formula  symmetry  system  method  remark  result  experimental value
zinc-blende GaN  -  -  LDA  without LO-TO splitting  highest-frequency Γ mode without LO–TO splitting 592 1/cm  highest zone-centre phonon 552 cm⁻¹
AlCl3  -  2D sheet  PBEsol  doubtful  hole effective mass (harmonic mean over directions) 1.892 m_e  -
Ge3TiO8  Immm, No. 71  -  PBEsol  -  hole effective mass (harmonic mean over directions) 1.454 m_e  -
FeMnO3  R-3, No. 148  -  PBE+rVV10L  -  net spin moment 0.2 Bohr magnetons per atom  -
bcc Ti  -  -  r2SCAN  -  DOS near E_F (about ±0.2 eV) 2.224 states/eV per atom; mean Fermi speed 3.007 10⁵ m/s  -
Ag3Al4  Amm2, No. 38  -  MS2  -  DOS near E_F (about ±0.2 eV) 0.300 states/eV per atom  -
δ-Ni2Al3  P-3m1  -  PBEsol  -  formation energy -0.6 eV per atom  formation enthalpy -67.5 kcal/mol (298 K)
YScSi2O7  C2, No. 5  (001) in-plane biaxial strain of +0.5%  PBE  -  calculated E_gap 4.6 eV  -
ordered Mg0.5Zn0.5O  P3m1, No. 156  under 16 GPa pressure  PBEsol  -  volume per atom 10 Å3/atom  -
cubic perovskite CsCdF3  -  (111) in-plane biaxial strain of +1%  PBEsol  -  E_strain 0.870 meV atom⁻¹; half-trace of the in-plane stress tensor (compression negative) 0.869 GPa  -
GeSiO4  I-4m2  -  PET-MAD-S 1.6+D3(BJ) (machine-learned potential)  -  volume per atom 9 Å3/atom  -
CoNi2Cu2  R3m, No. 160  -  r2SCAN  doubtful: it includes the strain energy of another functional's geometry  formation energy 0.1 eV per atom  -
Mn2FeZnC  P4/mmm, No. 123  -  PBE  -  formation energy -0.1 eV per atom  -
PbPd3S4  Pmmm  -  LDA  -  a 3.441 Å; unit cell dimension b 3.620 Å; lattice constant c 13.07 Å; mass per unit volume 6.676 g/cc; mean nearest-neighbour (NN) spacing 2.348 Å  -
thortveitite-type Mn2P2O7  -  -  HSE06  -  net spin moment 0.9 Bohr magnetons per atom  -
ordered Sn0.5Si0.5O2  Pc, No. 7  (001) in-plane biaxial strain of +3%  r2SCAN  -  electron effective mass 0.59 m_e  -